Computed values

Crystal, Symmetry, Method, Volume [A^3/atom], experimental value
Ir6Sn5B2, P-62m, DFT-PBE, 16.9, volume 16.18 Å³/atom (diffraction)
hematite (Fe2O3), -, DFT-HSE06, 10.0, volume 10.04 Å³/atom (diffraction)